Calculated properties

DFT-r2SCAN gives the 119Sn Mössbauer spectrum of Mg5Sn4Bi (P4/mmm) a site-averaged isomer shift δ_IS (CaSnO3 or SnO2 reference) of 2.48 mm/s. r2SCAN+rVV10 gives La5Te7 (C2/m) a NN La–Te separation of 3.14 Å. DFT-r2SCAN gives La2Co2Ni (C2/m) a Bader partial charge averaged over La sites of 1.12 e, a Bader partial charge averaged over Co sites of -0.70 e and a Bader partial charge averaged over Ni sites of -0.83 e. DFT-r2SCAN predicts that CaPdTe (P-6m2) has a N(E_F) with SOC of 0.19 per eV per atom. DFT-HSE06 gives NpIBr3 (Pmma) a theoretical E_g^dir of 1.87 eV. DFT-r2SCAN predicts that MgCoRuSi (F-43m) has a stiffness coefficient c11 of 317 GPa, a stiffness coefficient c12 of 97.4 GPa and a stiffness coefficient c44 of 98.3 GPa. r2SCAN+rVV10 gives ordered W0.5Mo0.5Te0.5SeS0.5 (P3m1) a real part ε_1 of the complex permittivity for 633 nm light of 19 and an imaginary relative permittivity (2nk) at 633 nm of 7.3. r2SCAN+U+rVV10 shifted to the HSE06 gap predicts that Mn2AtBr3 (P-3m1) has a direct absorption onset at α = 1 μm⁻¹ of 4.09 eV, a theoretical blueshift of the absorption onset from the bandgap of 0.78 eV, a direct absorption onset at α = 10 μm⁻¹ of 4.53 eV, a 589 nm absorption coefficient due to k-conserving transitions of 0.00 per μm and an ideal solar conversion efficiency of a 0.5 micron thick PV cell without phonon-assisted absorption of 0.1 %. When C6H2O2N2Cl2 (P-1) is measured, the volume is 13.42 Å³/atom (173 K, diffraction). r2SCAN+rVV10 gives C6H2O2N2Cl2 (P-1) a V/N of 12.9 Å³/atom. r2SCAN+rVV10 predicts that C26H32N4NiO4P2S4 (P-1) has an enthalpy of formation of -0.20 eV atom⁻¹. DFT-HSE06 gives LaGaIrO6 (P-31c) a theoretical E_g^dir of 1.99 eV. r2SCAN+U predicts that Ba3CrTa2O9 (C2/m) has a NN Ta–O separation of 1.90 Å, a NN Cr–O separation of 2.06 Å and a NN Ba–O separation of 2.79 Å. DFT-r2SCAN gives V4Mo3Pd (P4/mmm) an energy width ΔE of the hyperbolic window of 0.00 eV and an interband ε_2 averaged over 800–2500 nm of 82. r2SCAN+rVV10 predicts that C2H6O2N4 (P21/c) has a NN H–N separation of 1.02 Å and a NN C–O separation of 1.24 Å. DFT-r2SCAN predicts that HoOsB4 (Pbam) has an electronic DOS at the Fermi energy of 0.13 per eV per atom. DFT-r2SCAN gives NiRu2Al3 (P4/mmm) a C_abs/V of a small sphere in water (400–700 nm) of 22 μm²/μm³ and a C_abs/V of a small sphere in water (700–1350 nm) of 7.8 μm²/μm³. DFT-HSE06 predicts that EuVSiO5 (P-1) has a largest sphere-integrated Eu moment magnitude of 6.28 μB and a largest sphere-integrated V moment magnitude of 1.39 μB. DFT-r2SCAN gives rubidium fluorosulfite (P21/m) a V_zz(Rb) of -2.21 ×10²¹ V/m², an asymmetry parameter η of the Rb EFG tensor of 0.30, a Rb quadrupolar coupling magnitude of 7.14 MHz, a maximum rubidium nuclear quadrupole resonance (NQR) frequency of 3.62 MHz, a V_zz(S) of -21.4 ×10²¹ V/m² and an asymmetry parameter η of the S EFG tensor of 0.75. DFT-r2SCAN predicts that Ni3PdPt3 (R-3) has an electronic DOS at the Fermi energy of 0.98 per eV per atom. r2SCAN+rVV10 predicts that Y4GeSb2Se (P2/m) has an interband ε_2 averaged over 800–2500 nm of 14. r2SCAN+rVV10 predicts that Cs4MnS4 (P42/nmc) has an effective mass of electrons in the (001) plane of 5.3 mₑ and an electron effective mass along c of 7.1 mₑ. r2SCAN+rVV10 gives ordered BaI0.5Cl1.5 (P-4m2) an electron density-of-states effective mass of 1.8 mₑ, a CB effective density of states at room temperature of 6e+19 cm⁻³, a splitting between the lowest and second-lowest conduction bands of 0.00 eV, a hole effective mass of 1.3 mₑ, a m_h* (DOS) of 5.3 mₑ and an effective DOS N_v (T = 300 K) of 3e+20 cm⁻³. DFT-r2SCAN predicts that Rh2FeSi (I4/mmm) has an unscreened Drude plasma energy of 5.39 eV, a lowest principal unscreened plasma frequency of 4.47 eV, a lowest plasmon energy ħω_pl of 17.79 eV, an opaque-surface solar absorptance α_sol of 45 %, a visible light transmission (VLT) through a 10 nm film of 19 % and an energy width ΔE of the hyperbolic window of 0.00 eV. r2SCAN+U+rVV10 predicts that Na2MnI2Cl2 (C2/m) has a theoretical bandgap energy of 3.86 eV.